First-principles data

| Crystal | Space group | System | Theory | Remark | Result | experiment |
|---|---|---|---|---|---|---|
| WSTe | Pm | uniaxially strained by -3% along [010], zero transverse strain | LDA | - | calculated VBM–CBM gap 0.00 eV | - |
| Cr2MoO9 | P4/mmm | - | CHGNet 0.3.0 (machine-learned potential) | - | lowest Γ-point phonon frequency excluding acoustic modes (imaginary reported as negative) -375.1 cm^-1 | - |
| W | P63/mmc | - | PBE | - | atomic volume 16.4 Å³/atom | W (Im-3m): volume 15.85 Å³/atom (298 K, diffraction) |
| V3ScAs5 | P-62m | - | MACE-MPA-0 (machine-learned potential) | - | heat of formation 0.03 eV/atom | - |
| BiTeF | P63mc | - | PET-MAD-S 1.6+D3(BJ) (machine-learned potential) | - | bulk modulus K 31 GPa | - |
| Bi2Te2S | R3m | - | MACE-MPA-0+D3(BJ) (machine-learned potential) | without LO-TO splitting | highest-frequency Γ mode without LO–TO splitting 215 cm^-1 | - |
| RuMoP | P-62m | - | MACE-MPA-0 (machine-learned potential) | doubtful: it relaxed to a cell whose proportions differ from the given one's by over 8% | heat of formation -0.26 eV/atom | - |
| SnInAg9Au | P4mm | - | r2SCAN | - | heat of formation -0.02 eV/atom | - |
| ZrCu | Pm-3m | - | SCAN | - | electronic DOS in a window of about ±0.2 eV centered on the Fermi energy 1.414 states/eV per atom; mean carrier speed at the Fermi energy 2.792 10⁵ m/s | - |
| alpha-PbO2-type SnO2 | - | - | HSE06@PBE | - | calculated minimum vertical band gap 2.999 eV | SnO2 (Pbcn): band gap 3.74 eV (film, optical transmission) |
| InGa2Al3P6 | P31m | - | r2SCAN | without LO-TO splitting | highest-frequency Γ mode without LO–TO splitting 426 cm^-1 | - |
| Mo4ZrRuN6 | P3m1 | uniaxial [1-100] strain of -1% | PBE | - | c lattice constant 17.08 Å; density 8.830 g/cc; nearest-neighbor distance averaged over all atoms 2.152 Å; shortest center-to-vertex distance in the Ru coordination polyhedron 2.080 Å; maximum first-shell Ru–neighbour separation r_max 2.251 Å; mean ε_trans 0.270 % | - |
| ordered Zr0.5Hf0.5O2 | C2 | - | GW (G₀W₀@PBE) | - | calculated minimum vertical band gap 6.370 eV | - |
| Al2PdAu | Fm-3m | on the lattice of Li2PdAu | r²SCAN+rVV10 | - | bulk modulus K 266 GPa | - |
| trigonal Te | P3121 | - | RPBE+D3 | - | lowest Γ-point phonon frequency excluding acoustic modes (imaginary reported as negative) 82.18 cm^-1 | - |
| VTa2N3 | P3 | - | MACE-MPA-0 (machine-learned potential) | - | G_Hill 94.19 GPa; Hill-averaged Young's modulus 254.4 GPa; second-order elastic constant C11 412.8 GPa; second-order elastic constant C12 245.2 GPa; second-order elastic constant C13 190.2 GPa; second-order elastic constant C33 471.0 GPa | - |